{"compound": "MgAgSb", "space_group": "F-43m", "experiment": "MgAgSb (I-4c2): volume 22.27 Å³/atom (diffraction)", "method": "r2SCAN", "V/N [Å3/atom]": 24.6}
{"compound": "Li6TlPo", "space_group": "R-3m", "method": "r2SCAN", "V/N [Å3/atom]": 19.4}
{"compound": "Hg2SbBr", "space_group": "Pmma", "method": "r²SCAN+D4", "V/N [Å3/atom]": 34.9}
{"compound": "NaMg2Pd2Pt", "space_group": "P4/mmm", "method": "r2SCAN", "V/N [Å3/atom]": 16.5}